When Sc2SbAsSe4Te2 in Pm is calculated with PET-OMAD-S+D3(BJ) (machine-learned potential), the atomic volume is 24 A^3/atom.

We ran r2SCAN+D3(BJ) on wurtzite AlN in P63mc and found that its atomic volume is 10 A^3/atom. Measurements on AlN (P63mc) find a volume of 10.43 Å³/atom (diffraction).